Formula, Space group, Case, Theory, Remark, B0 [GPa], measured
rhombohedral SnSrPCl, No. 160, -, DFT-PBEsol, -, 24, -
In7GaTeSe7, P3m1, -, PET-MAD-S 1.6+D3(BJ) (machine-learned potential), -, 29, -
rock-salt hafnium nitride, No. 225, -, DFT-PBE, -, 270, bulk modulus = 260 GPa
hexagonal AlGaIn2O6, No. 187, -, DFT-PBE, -, 175, -
trigonal TiHf2C3, No. 164, -, PET-OMAD-S (machine-learned potential), -, 230, -
monoclinic AlGa5SbAs5, No. 6, -, GFN1-xTB (tight binding), -, 58, -
HfWO4, Pc, -, MACE-MPA-0 (machine-learned potential), -, 187, -
InGa2SbAs2, P3m1, -, DFT-r2SCAN, -, 59, -
monoclinic PdNiGeSi, No. 6, -, MACE-MPA-0 (machine-learned potential), -, 137, -
orthorhombic NiPtCoFe, No. 47, -, PET-OMat-S (machine-learned potential), -, 179, -
rhombohedral AlInSe3, No. 167, -, MACE-MPA-0 (machine-learned potential), -, 52, -
rhombohedral HfPdO3, No. 148, using the NiHfO3 cell parameters, PET-OMat-S (machine-learned potential), -, 234, -
hexagonal Nb5C6, No. 193, -, PET-OMat-S (machine-learned potential), -, 235, -
trigonal ZnMgO2, No. 156, -, DFT-PBEsol, -, 131, -
tetragonal TaZrC2, No. 123, -, PET-OMat-S (machine-learned potential), -, 266, -
orthorhombic NiFeMn, No. 44, -, MACE-MPA-0 (machine-learned potential), -, 125, -
In2AlP2Sb, I-4m2, -, PW91, -, 56, -
tetragonal SnInAg6, No. 123, -, PET-OMAD-S (machine-learned potential), -, 104, -
half-Heusler HfCoBi, F-43m, -, DFT-PBEsol, -, 139, -
InScN2, P3m1, on the lattice of InAlN2, DFT-PBEsol, -, 247, -
Si5CGe4, Imm2, -, DFT (LDA), -, 99, -
monoclinic TaVSi4, No. 12, -, SevenNet-0 (machine-learned potential), -, 183, -
VNiSi, F-43m, -, PET-OMat-S (machine-learned potential), -, 158, -
orthorhombic SnNiMn2, No. 40, -, PET-OMat-S (machine-learned potential), -, 67, -
cubic magnesium titanate (MgTiO3), No. 221, -, DFT-PBEsol, -, 194, "MgTiO3 (R-3): bulk modulus = 161 GPa (single crystal, high-pressure single-crystal X-ray diffraction)"
orthorhombic thallium chloride (TlCl), No. 63, -, DFT-PBEsol, -, 21, TlCl (Pm-3m): bulk modulus = 24 GPa (adiabatic)
HfSiC2, P63mc, -, MACE-MPA-0 (machine-learned potential), doubtful: it relaxed to a cell whose proportions differ from the given one's by over 8%, 154, -
orthorhombic sodium hydroxide (NaOH), No. 57, -, PBEsol+D3, -, 44, -
Sn2SSe3, P3m1, -, PET-MAD-S 1.6+D3(BJ) (machine-learned potential), -, 37, -
rhombohedral BiNaSeTe, No. 160, -, PET-MAD-S 1.6 (machine-learned potential), -, 32, -
cubic gallium arsenide, -, -, GFN1-xTB (tight binding), -, 56, bulk modulus = 77 GPa (zincblende)
trigonal HgCdTe2, No. 156, -, r2SCAN+D3(BJ), -, 42, -